crystal  symmetry  system  theory  remark  result  expt.
BaCrF6  R-3m  +0.5% biaxial strain in the (0001) plane  MVS  -  DOS near EF (about ±0.2 eV) 0.847 states/eV per atom; spin polarization near the Fermi level 100 %; maximum atom-resolved spin moment 2.057 μB  -
thortveitite (Sc2Si2O7)  C2/m  -  PET-OMAD-S (machine-learned potential)  -  volume 11.5 Å³/atom  volume = 11.47 Å³/atom (diffraction)
trigonal As1 In6 P3 Sb2  P3m1, #156  -  r2SCAN0  -  calculated bandgap 0.69 eV  -
tetragonal SrHfO₃  -  -  GW (G0W0@PBEsol)  -  calculated bandgap 5.90 eV  SrHfO3 (cubic perovskite, Pm-3m): band gap = 6.1 eV
rhombohedral Ag1 Au1 Ni3 Sn1  R3m, #160  -  r2SCAN meta-GGA  -  DOS near EF (about ±0.4 eV) 1.051 states/eV per atom; ω_max(Γ) of the simulation cell 308.7 cm-1  -
PdCu4Sb  F-43m  -  HSE06 hybrid DFT  -  calculated bandgap 0.00 eV  -
trigonal Al3 Y2 Zn1  P3m1, #156  -  r2SCAN meta-GGA  -  resistivity ρ at 300 K 47.6 uOhm cm  -
monoclinic Al1 B1 N2  Pm, #6  -  r2SCAN+rVV10  -  wavenumber of the lowest-lying optical phonon at the Brillouin zone centre (negative if imaginary) 285.2 cm-1; average κL at 300 K 75.20 W m-1 K-1; isotropic average of the lattice thermal conductivity tensor at 300 K in the absence of isotopic disorder 76.12 W m-1 K-1  -
cubic Be5 Cu1  F4̄3m, #216  -  r2SCAN meta-GGA  -  D_calc 3.549 g/cm³; mean nearest-neighbor separation 2.198 Å; unit cell dimension a 5.880 Å; mean Cu-site bond distance (CN = 16) 2.465 Å  -
SnB2O3H2  P31m  -  r2SCAN+rVV10  -  D_calc 4.079 g/cm³; mean nearest-neighbor separation 1.447 Å; unit cell dimension a 4.455 Å; unit-cell parameter c 4.508 Å; H-site bond distance averaged over the first neighbor shell 1.236 Å  -
rhombohedral Cl6 Li1 Na1 Sn2  R3, #146  -  DFT-LDA  -  reciprocal of the direction-averaged inverse hole effective mass 1.670 m₀  -
rhombohedral Hg1 In1 P1 Te1  R3m, #160  using the HgInPSe cell parameters  GGA-PBEsol  without LO-TO splitting  highest-frequency Γ mode without LO–TO splitting 323 cm-1  -
tetragonal ordered In₀.₇₅Ga₀.₂₅As  P4̄m2, #115  -  vdW-DF2  -  volume 30.8 Å³/atom  -
tetragonal Ba3 Lu2 Se6  I4/mmm, #139  -  RS-DDH+SOC  -  calculated smallest direct gap 2.307 eV  -
tetragonal Ga2 N1 Ti6  I4/mmm, #139  -  GGA-PBEsol  -  ΔEf -0.75 eV atom⁻¹  -
tetragonal Ba1 Fe2 P2  I4/mmm, #139  -  MS2  -  DOS near EF (about ±0.4 eV) 0.582 states/eV per atom  -
trigonal Cr1 Se1 Te1  P3m1, #156  -  HSE03  -  magnetic moment per atom 0.82 μB per atom  -
TaAs2  C2/m  -  r2SCAN meta-GGA  -  isotropic shear modulus μ (Hill approximation) 104.5 GPa; VRH Young's modulus 252.4 GPa; Poisson's ratio (Voigt–Reuss–Hill average) 0.208; longitudinal acoustic velocity (polycrystalline average) 5.290 km/s; polycrystalline transverse sound velocity 3.213 km/s; Debye temperature derived from elastic moduli 402.6 K  -
K2HgSiSSe3  Cm  -  r2SCAN meta-GGA  -  ΔEf -0.88 eV atom⁻¹  -
monoclinic Hf1 O4 Zn2  C2/m, #12  -  RPA@r2SCAN  -  ΔEf -2.55 eV atom⁻¹  -
tetragonal Al4 Cu1 Si1  I4₁/amd, #141  -  r2SCAN meta-GGA  -  D_calc 3.284 g/cm³; mean nearest-neighbor separation 2.507 Å; unit cell dimension a 5.889 Å; unit-cell parameter c 11.64 Å; mean Cu-site bond distance (CN = 8) 2.489 Å  -
tetragonal Na2 P1 Rb1 S4  I4̄2m, #121  -  SOGGA  -  static relative permittivity 7.4  -
tetragonal Al2 S4 Zn1  P4̄2m, #111  -  PET-OMat-S (machine-learned potential)  -  ΔEf -1.01 eV atom⁻¹  -
tetragonal ordered Rh₅Zn₀.₅Cd₀.₅  I4/mmm, #139  -  r2SCAN meta-GGA  -  DOS near EF (about ±0.4 eV) 1.196 states/eV per atom; ω_max(Γ) of the simulation cell 229.3 cm-1; ΔH_mix relative to Rh₅Zn (P4/mmm) and Rh₅Cd (P4/mmm) 11.31 meV per atom  -